C18H18Bi2Br6S4 (P-1): calculated and measured properties

Volume. In the lab it is 14.86 Å³/atom (100 K, diffraction). Calculations give 14.51 Å³/atom with r2SCAN+rVV10.